When MgTe (P63mc) is measured, a = 4.54, c = 7.395 Å. At the PBEsol level, wurtzite magnesium telluride (space group P6₃mc, No. 186) shows a lattice constant a of 4.562 Å and a lattice constant c of 7.414 Å.
At the PBE level, the point defect O_N (next to 3 Ge) in Ge₃Si₃N₈ (space group R3, No. 146) (substitution level 1/16) shows a lattice constant a of 9.537 Å, a lattice constant c of 5.832 Å, a mean distance from the doped site to its 3 nearest neighbours of 1.904 Å and a change in volume per atom of 1.620 %.
According to PBEsol, SnSi₂Ge₃ (space group Cm, No. 8) has a lattice constant a of 7.013 Å, a lattice constant b of 12.12 Å, a lattice constant c of 4.038 Å, a density of 4.648 g/cm³, a mean distance to the nearest neighbour of 2.430 Å and a mean distance from Sn to its 4 nearest neighbours of 2.618 Å.
At the PBEsol level, the point defect Cd_Sb (7-fold site) in molybdenum antimonide (space group Im3̄m, No. 229) (3.57% Cd-doped) shows a lattice constant a of 9.533 Å, a mean distance from the doped site to its 7 nearest neighbours of 3.052 Å and a change in volume per atom of -0.235 %.
According to PBEsol, the point defect Ga_Zn in LN-type zinc metastannate (substitution level 1/8) has a lattice constant a of 5.297 Å, a lattice constant c of 14.10 Å, a mean distance from the doped site to its 3 nearest neighbours of 1.943 Å and a change in volume per atom of 0.940 %.
According to PBE, scandium indium gallium oxide (ScIn₂GaO₆) (space group R3, No. 146) has a lattice constant a of 5.391 Å and a lattice constant c of 14.37 Å.
At the PBE level, the point defect In_Ga in gallium phosphide (substitution level 1/16) shows a lattice constant a of 5.532 Å, a mean distance from the doped site to its 4 nearest neighbours of 2.530 Å and a change in volume per atom of 1.564 %.
At the r2SCAN level, a sheet of MoWS2Te2 shows a lattice constant a of 3.367 Å, a mean distance to the nearest neighbour of 2.518 Å, a height between the outermost atoms of 3.361 Å, a mean distance from W to its 6 nearest neighbours of 2.571 Å and a mean distance from Mo to its 6 nearest neighbours of 2.574 Å.